formula  symmetry  theory  remark  result  measured
CdPuF$_{6}$  Fm$\bar{3}$m  r2SCAN  -  shortest Pu–F distance 2.15 Å; shortest Cd–F distance 2.22 Å  -
CaAm$_{2}$(BO$_{3}$)$_{2}$  C2/m  r2SCAN  -  absolute value of the spin moment μ$_{S}$ at the Am site (SOC included) 6.13 μ_B; total m$_{s}$ (with SOC) 13.73 μB per formula unit  -
KBaNpS$_{4}$  I4mm  r2SCAN+rVV10  -  cell volume per atom 29.8 Å³ per atom  -
Bi6ZnO7(PO4)2  C2  HSE06  -  theoretical bandgap energy 4.06 eV  -
LaFeSi  Pnma  r2SCAN  -  La 5d partial density of states at the Fermi level per eV per La atom 0.45; La 4f partial density of states at the Fermi level per eV per La atom 0.075; Fe 3d partial density of states at the Fermi level per eV per Fe atom 0.77; Si 3p partial density of states at the Fermi level per eV per Si atom 0.16  -
LiTlReCl$_{6}$  P$\bar{3}$1c  r2SCAN+rVV10  -  absolute value of the spin moment μ$_{S}$ at the Re site (SOC included) 1.77 μ_B  -
ThZnGe$_{2}$  I4/mmm  r2SCAN  -  Th 6d partial density of states at the Fermi level per eV per Th atom 0.12; Th 5f partial density of states at the Fermi level per eV per Th atom 0.10; Zn 3d partial density of states at the Fermi level per eV per Zn atom 0.005; Ge 4s partial density of states at the Fermi level per eV per Ge atom 0.011; Ge 4p partial density of states at the Fermi level per eV per Ge atom 0.11  -
Hf$_{4}$PdZn  Cmmm  r2SCAN  -  g(E$_{F}$) 0.38 per eV per atom  -
Li2Mn2Cl7  C2/m  r2SCAN+U+rVV10  -  formation enthalpy -1.57 eV/atom  -
Hf$_{3}$AsP$_{2}$  P6$_{3}$/mmc  r2SCAN  -  density of states at the Fermi level with spin-orbit coupling 0.40 per eV per atom  -
Ag$_{2}$PdF$_{5}$  Immm  r2SCAN  -  hole effective mass along the a axis 0.17 m_0; b-axis hole mass m$_{h}$,b 11 m_0  -
Rb2GeSi3O9  P63/m  r2SCAN  -  G 61.2 GPa; elastic modulus (E) 151 GPa; Poisson's ratio σ 0.23; density 3.98 g/cm3; bulk modulus 92.4 GPa; A^U 0.23  -
Tl$_{2}$SrBr$_{4}$  C2/m  r2SCAN+rVV10  -  cell volume per atom 33.8 Å³ per atom  -
LaRu$_{2}$Ga$_{5}$  Immm  r2SCAN  -  average net Bader charge per La atom 1.53 e; average net Bader charge per Ru atom -0.97 e; average net Bader charge per Ga atom 0.08 e  -
Na$_{3}$Pt$_{4}$Ge$_{4}$  I$\bar{4}$3m  r2SCAN  -  color coordinate L* 72; CIE a* -2; CIE b* -3; CIELAB chroma C* 3  -
Y$_{2}$Pt$_{4}$In$_{3}$Si  P$\bar{4}$m2  r2SCAN  -  average net Bader charge per Y atom 1.81 e; average net Bader charge per Pt atom -1.31 e; average net Bader charge per In atom 0.46 e; average net Bader charge per Si atom 0.24 e  -
Mg$_{2}$VPt$_{9}$  P4/mmm  r2SCAN  -  resistivity–mean free path product along the worst axis 18.4 ×10⁻¹⁶ Ω m²  -
Ac(CN$_{2}$)I  P2$_{1}$/m  r2SCAN  -  electron band mass 1.30 m_0  -
CsPuCl4  P21/c  r2SCAN+rVV10  -  effective electron mass in the c direction 5.2 m_0; m$_{e}$* along b 7.6 m_0  -
KVO(PO$_{4}$)  P2$_{1}$2$_{1}$2$_{1}$  r2SCAN+U  -  cell volume per atom 14.7 Å³ per atom  KVO(PO4) (Pna21): volume 13.35 Å³/atom (diffraction)
Na4Mn3NbS8  R-3m  r2SCAN  -  net magnetization 0.53 T; DOS spin polarization at E$_{F}$ 100 %  -
Li$_{2}$PbSnCl$_{6}$  R3  r2SCAN+rVV10  -  energy offset between the first and second valence bands 0.59 eV  -
Pr2RhNpO8  P-1  r2SCAN  -  cell volume per atom 14.7 Å³ per atom  -
MnNi$_{3}$  Pmmn  r2SCAN  -  interband contribution to ε$_{2}$ at 3 eV 16; interband contribution to ε$_{2}$ at 5 eV 8.0  -
Ti2Pt4Cu3  C2/m  r2SCAN  -  shortest Cu–Cu distance 2.61 Å; shortest Ti–Cu distance 2.63 Å; shortest Ti–Pt distance 2.63 Å; shortest Pt–Cu distance 2.64 Å  -
CrRh$_{4}$Al$_{3}$  Pmmm  r2SCAN  metallic, and in good metals electrons carry most of the heat  bulk-to-shear modulus ratio 2.03; longitudinal sound velocity 6.38 km s⁻¹; transverse acoustic velocity 3.48 km s⁻¹; Debye sound velocity v$_{D}$ 3.88 km s⁻¹; T$_{Debye}$ 487 K; glass limit of κ$_{lat}$ 1.3 W/m·K  -
ZrTaIr$_{2}$  Amm2  r2SCAN  -  mean imaginary dielectric constant ε₂ due to interband transitions at wavelengths of 800 to 2500 nm 30  -
Ba$_{3}$Ru(CN)$_{3}$  P6$_{3}$/m  r2SCAN  -  Ba 5d partial density of states at the Fermi level per eV per Ba atom 0.30; Ru 4d partial density of states at the Fermi level per eV per Ru atom 0.022; C 2p partial density of states at the Fermi level per eV per C atom 0.14; N 2p partial density of states at the Fermi level per eV per N atom 0.15  -
BaAu$_{2}$Ga$_{5}$  C2/m  r2SCAN  -  C$_{46}$ -10.8 GPa  -
Na$_{2}$Zn$_{3}$(SeO$_{3}$)$_{4}$·2H$_{2}$O  C2/c  r2SCAN+rVV10  -  theoretical bandgap energy 4.41 eV  -
C8H12FeK2N12  R-3  r2SCAN+rVV10  -  electron effective mass in the ab plane 10 m_0; effective electron mass in the c direction 3.2 m_0  -
ScMoB$_{2}$  Pmc2$_{1}$  r2SCAN  -  interband contribution to ε$_{2}$ at 3 eV 18; interband contribution to ε$_{2}$ at 5 eV 11  -